Calculated properties

According to DFT-r2SCAN, Sc4Ir2Au (R-3m) has a formation energy of -0.95 eV/atom.
According to rSCAN, HfMoZrCN2 (Cmcm) has a density of states within about 0.4 eV of the Fermi level of 0.532 states/eV per atom.
At the DFT (LDA) level, Mg2Zn3Se4Te (Imm2) (remark: doubtful) shows a hole mass (harmonic mean over directions) of 0.614 m_e.
At the mBEEF level, HgZnSn2As4 (I-4) shows a calculated band gap of 0.00 eV.
According to r²SCAN+D3(BJ), Ca2Zn3CdSe4Te2 (P1) has a hole mass (harmonic mean over directions) of 0.361 m_e.
According to DFT-r2SCAN, CdPb2S3 (Immm) has a formation energy of -0.69 eV/atom.
According to vdW-DF2, HgBe3S3Se (R3m) (+1% uniaxial strain along [11-20]) has a volume of 19.0 Å³/atom.
At the MACE-MPA-0 (machine-learned potential) level, chalcopyrite AgGaTe2 shows a volume of 31.8 Å³/atom. As measured, AgGaTe2 (I-42d) has a volume of 29.51 Å³/atom (diffraction).